DFT-r2SCAN run on AgAu₇ [#225] finished: mean density of states in a window of roughly ±0.4 eV centred on E_F = 0.271 states/eV per atom
revPBE+D3(BJ) run on RbH₂ZnOI₃ [#9] finished: calculated band gap = 3.02 eV
DFT-PBE run on HfO2 [P42/nmc], (100) surface, 10.8 Å film finished: mean distance to the closest neighbouring atom = 2.031 Å, geometric slab thickness excluding atomic radii = 9.398 Å, minimum nearest-neighbour distance = 2.004 Å
DFT-PBEsol run on orthorhombic copper germanium selenide, (100) surface plane, 4.0 Å thin film finished: surface energy = 0.36 J m⁻²
DFT-r2SCAN run on SnSi₄C₃Ge₂ [#119], (100) surface plane, 6.9 Å thin film finished: calculated band gap = 0.00 eV
DFT-r2SCAN run on Ti₃CoNi₂GeSi₂ [#6] (remark: doubtful: it includes the strain energy of another functional's geometry) finished: ΔH_f = -0.75 eV atom⁻¹
PET-OMAD-S (machine-learned potential) run on TaMoN2 [P3], neutral Ta vacancy (3-fold site), 36-atom cell, from the pure elements finished: defect formation enthalpy ΔH_f = 3.19 eV
DFT-PBEsol run on RuSn2 [I4/mcm], (101) surface, 4.2 Å film finished: work function Φ = 4.51 eV
DFT-r2SCAN run on KSn₄P₃O₁₂ [#161] finished: ΔH_f = -2.13 eV atom⁻¹
PBE+D4 run on InGaAlN₃ [#8], V_Al× (site 1 of 2), supercell of 24 atoms finished: total magnetic moment per cell = 2.989 μ_B, largest local spin magnetic moment μ_spin = 0.521 μ_B
DFT-r2SCAN run on Ca₃CdO₄ [#123], (110) surface plane, 9.5 Å thin film finished: calculated band gap = 2.39 eV
DFT (LDA) run on HfZrCN [#160], C_N×, supercell of 28 atoms finished: mean density of states in a window of roughly ±0.4 eV centred on E_F = 0.232 states/eV per atom
r2SCAN+D3(BJ) run on L12 YIn₃, V_Y×, indium-rich, 32 atoms/cell (remark: doubtful) finished: defect formation enthalpy ΔH_f = 0.49 eV
MACE-MPA-0 (machine-learned potential) run on CaMnZn₂ [#129] (remark: doubtful: it relaxed to a cell whose proportions differ from the given one's by over 8%) finished: ΔH_f = 0.08 eV atom⁻¹
HSE06@PBE run on α-germanium selenide [#62], 2D sheet, 2-layer finished: calculated band gap = 1.51 eV; vs expt.: GeSe (Pnma): band gap = 1.26 eV (nanostructure, 4 layers, diffuse reflectance)
DFT-r2SCAN run on ordered Mg₀.₅Zn₀.₅O [#156] (remark: doubtful: it includes the strain energy of another functional's geometry) finished: ΔH_f = -2.30 eV atom⁻¹
RPBE run on rock-salt PbSe [Fm-3m], (001) surface, 9.1 Å film finished: calculated minimum direct energy gap = 0.795 eV; vs expt.: bulk PbSe (rocksalt, Fm-3m): smallest direct gap = 0.29 eV (300 K, direct)
DFT-PBEsol run on SiC [P3m1], (11-20) surface, 9.3 Å film finished: work function Φ = 4.84 eV; vs expt.: SiC (phase not stated): work function = 3.5 eV (apparent (Richardson) work function, thermionic emission)
DFT-PBE run on alpha-cobalt [#194], Fe_Co, biaxial ε_∥ = -3% on (0001), 4.17% Fe finished: mean density of states in a window of roughly ±0.4 eV centred on E_F = 0.975 states/eV per atom, electron spin polarization in an energy window around E_F = -60.05 %, total magnetic moment per cell = 39.82 μ_B, largest local spin magnetic moment μ_spin = 2.522 μ_B
PBE+D3(BJ) run on WSSe [#164], 2D sheet, 2-layer finished: ionization potential (IP) = 4.46 eV
DFT-PBEsol run on ordered Cd₀.₅Zn₀.₅Se [#156], (112̄0) surface plane, 6.3 Å thin film finished: electron affinity (EA) = 4.06 eV
PBE+D3 run on Sb₂Te₃ (antimony telluride), 2D sheet finished: ionization potential (IP) = 4.98 eV
DFT-PBEsol run on ScBr₂Cl [#6] (remark: doubtful) finished: direction-averaged hole mass m_h (harmonic mean) = 0.659 m_0
DFT-PBE run on RuSeTe [#31] finished: polycrystalline transverse sound velocity = 2.983 km/s, θ_D from elastic constants = 356.9 K
DFT (LDA) run on ordered Ti₀.₅Hf₀.₅Se₂ [#164] finished: mean density of states in a window of roughly ±0.4 eV centred on E_F = 0.252 states/eV per atom
HSE06@PBE run on BaCa₂S₃ [#164] finished: calculated band gap = 3.02 eV
PBE+D3 run on La2AgCuSi2 [P-6m2], Pb substituting for Ag, 1 in 4 (remark: doubtful: it includes the strain energy of another functional's geometry) finished: substitutional energy = 0.15 eV
DFT-PBEsol run on IrRuO4 [Cmmm] finished: mean density of states in a window of roughly ±0.4 eV centred on E_F = 0.532 states/eV per atom
DFT-PBEsol run on ScGa₂Al₃N₆ [#8] finished: aggregate compressional wave velocity V_P = 8.382 km/s, polycrystalline transverse sound velocity = 4.494 km/s, θ_D from elastic constants = 664.3 K
DFT (LDA) run on ZnSnSb₂ (zinc tin antimonide) [#160], (112̄0) surface plane, 6.7 Å thin film finished: work function Φ = 4.91 eV
r2SCAN+D3(BJ)-ATM run on Hf3ZrO8 [Pmm2], neutral Hf vacancy (site 1 of 2), 24-atom cell, from the pure elements (remark: doubtful: it includes the strain energy of another functional's geometry) finished: defect formation enthalpy ΔH_f = 17.18 eV
DFT-PBEsol run on ordered Ta₀.₅Nb₀.₅Al₃ [#12], (010) surface plane, 5.7 Å thin film finished: mean density of states in a window of roughly ±0.2 eV centred on E_F = 0.690 states/eV per atom